First-principles data

With DFT (PBE), we obtain for orthorhombic Tm2RuCo2Si5 (space group Ibam, orthorhombic) a lattice constant a of 9.457 Å, a lattice constant b of 11.34 Å and a lattice constant c of 5.645 Å.

Calculations on rhombohedral ordered Ga0.5Al0.5 (space group R-3m, rhombohedral) with DFT (PBEsol) yield a density of states within about 0.2 eV of the Fermi level of 0.405 states/eV per atom and a mean Fermi velocity of 14.12 10⁵ m/s.

With hybrid DFT (HSE06), we obtain for trigonal ordered Cd0.5Zn0.5O (space group P3m1, trigonal) a computed band gap of 1.24 eV.

With DFT (PBEsol), we obtain for orthorhombic ordered Cd0.5Zn0.5F2 (space group Cmmm, orthorhombic) (at 6 GPa) (remark: without LO-TO splitting) a highest zone-center phonon frequency of 531 cm⁻¹.

Calculations on ZnGeN2 (space group P21/c) with DFT (PBE) yield a volume of 12.5 Å³ per atom. Experimentally, ZnGeN2 (Pna21) has a volume of 11.40 Å³/atom (diffraction).

Calculations on monoclinic FePtNi2 (space group C2/m, monoclinic) with DFT (PBE) yield a formation energy of -0.08 eV per atom.

With rSCAN, we obtain for tetragonal Ba2ZrPbO6 (space group P4/mmm, tetragonal) (+1.2% biaxial strain in the (001) plane) a computed smallest direct gap of 1.277 eV.

With DFT-LDA, we obtain for η-diiron carbide (-1.5% biaxial strain in the (100) plane) a computed band gap of 0.00 eV.

With rev-vdW-DF2, we obtain for monoclinic ordered GeS0.25Te0.75 (space group Pm, monoclinic) a volume of 26.3 Å³ per atom.

Calculations on trigonal ordered CdS0.75Se0.25 (space group P3m1, trigonal) with DFT (PBEsol) (remark: doubtful) yield a static dielectric constant of 10.3.

With DFT (PBE), we obtain for orthorhombic Fe2PtPd3Ni2 (space group Amm2, orthorhombic) (+3.6% uniaxial strain along [010]) a net magnetic moment of 1.16 μB per atom.

With PBE0, we obtain for trigonal Ca2NH (dicalcium nitride hydride) (space group P-3m1, trigonal) a computed band gap of 3.28 eV.

Calculations on orthorhombic Y3Ru (space group Pnma, orthorhombic) (-3% biaxial strain in the (001) plane) with LAK yield a volume of 27.3 Å³ per atom.

With LAK, we obtain for tetragonal LaBiTi2O6 (space group P4/mmm, tetragonal) (at 8 GPa) a volume of 12.3 Å³ per atom.

Calculations on orthorhombic BaPbSn2O6 (space group Pmm2, orthorhombic) (-1% biaxial strain in the (100) plane) with DFT (PBE) yield a lattice constant a of 4.203 Å, a lattice constant b of 8.245 Å, a lattice constant c of 4.134 Å, a density of 7.859 g/cm³, a mean distance to the nearest neighbour of 2.198 Å and a shortest distance from Ba to its first shell of neighbours of 2.889 Å.

Calculations on hexagonal YFe5 (space group P6/mmm, hexagonal) (-3% biaxial strain in the (0001) plane, other dimensions held) with DFT (PBE) yield a density of states within about 0.2 eV of the Fermi level of 0.783 states/eV per atom, a spin polarisation near the Fermi level of 7.09 % and a largest spin moment on one atom of 1.902 μB.

Calculations on orthorhombic lanthanum scandium oxide with PW91 yield a volume of 13.5 Å³ per atom. When LaScO3 (Pnma) is measured, the volume is 13.31 Å³/atom (diffraction).

Calculations on Hf3TiW8 (space group R3m) (-1.6% uniaxial strain along [0001]) with DFT (PBEsol) yield a volume of 17.6 Å³ per atom.

Calculations on hexagonal Ti3Al3C5 (space group P63/mmc, hexagonal) with PET-OMAD-S (machine-learned potential) yield a bulk modulus of 205 GPa.

With DFT (PBE), we obtain for cubic Zr3NbN4 (space group Pm-3m, cubic) a density of 7.441 g/cm³, a mean distance to the nearest neighbour of 2.276 Å, a lattice constant a of 4.552 Å and a mean distance from the Zr site to its 6 nearest neighbours of 2.276 Å.

Calculations on Sr2ZrSnS6 (space group P-3m1) (at 4.5 GPa) with DFT (PBE) yield a computed band gap of 0.21 eV.

Calculations on rhombohedral PbMgS2 (space group R3m, rhombohedral) (at 3 GPa) with rev-vdW-DF2 (remark: doubtful) yield a hole mass (harmonic mean over directions) of 0.677 m_e.

Calculations on rhombohedral PbHg6Te7 (space group R3m, rhombohedral) with DFT (PBE) yield a density of 7.107 g/cm³, a mean distance to the nearest neighbour of 2.901 Å, a lattice constant a of 4.721 Å, a lattice constant c of 83.67 Å and a mean distance from the Te site to its first shell of neighbours of 2.912 Å.

Calculations on SnGeS2 (space group P4mm) with DFT (PBE) yield a computed smallest direct gap of 0.554 eV.

Calculations on rhombohedral Nb4WC5 (space group R-3m, rhombohedral) with LAK yield a density of states within about 0.2 eV of the Fermi level of 0.423 states/eV per atom.

With GW (G0W0 from LDA), we obtain for rock-salt calcium monosulfide a computed band gap of 4.21 eV. In the lab, CaS (Fm-3m) shows a band gap of 4.43 eV.

Calculations on orthorhombic AgAsF4 (space group Cmmm, orthorhombic) (at 8 GPa) with DFT (PBEsol) yield a lattice constant a of 7.226 Å, a lattice constant b of 7.242 Å, a lattice constant c of 3.233 Å, a density of 5.079 g/cm³, a mean distance to the nearest neighbour of 2.049 Å and a mean distance from the Ag site to its 6 nearest neighbours of 2.314 Å.

Calculations on rhombohedral Si5C3Ge2 (space group R3m, rhombohedral) (+1% biaxial strain in the (0001) plane) with DFT (PBEsol) yield a density of states within about 0.2 eV of the Fermi level of 0.221 states/eV per atom.

With DFT (PBEsol), we obtain for hexagonal GaGe (space group P63/mmc, hexagonal) a density of states within about 0.2 eV of the Fermi level of 0.455 states/eV per atom and a mean Fermi velocity of 11.41 10⁵ m/s.

With DFT (PBE), we obtain for HfZr4O10 (space group R-3m) (at 20 GPa) a mean electron effective mass of 0.78 electron masses.

Calculations on orthorhombic Ru11Co (space group Pmm2, orthorhombic) with SevenNet-0 (machine-learned potential) yield a formation energy of 0.04 eV per atom.

With DFT-LDA, we obtain for Pb2ZrTiO6 (space group P4mm) a lattice constant a of 3.967 Å, a lattice constant c of 8.290 Å, a density of 8.268 g/cm³, a mean distance to the nearest neighbour of 2.057 Å, a shortest distance from Zr to its first shell of neighbours of 1.974 Å and a longest distance from Zr to its first shell of neighbours of 2.035 Å.